[DFT (PBEsol)] trigonal molybdenum phosphide (MoP) (space group P3m1, No. 156), neutral Mo vacancy, P-rich chemical potentials, 36 atoms per supercell, biaxial ε∥ = +1.2% in (0001): formation enthalpy = 0.97 eV
[PBE+D3] rock-salt lithium bromide, neutral Br vacancy, periodic cell with 54 atoms: theoretical widest DOS gap near the Fermi level EF = 3.312 eV, theoretical energy separation between the highest filled and lowest empty states = 0.545 eV [measured: undoped LiBr (Fm-3m): band gap 7.6 eV]
[DFT (PBEsol)] HfScW2V2 (space group Imm2): heat of formation = 0.02 eV/atom
[PET-OMat-S (machine-learned potential)] rutile VO2 (space group P42/mnm), (100) surface, 6.9 Å film: specific surface energy = 1.04 J/m²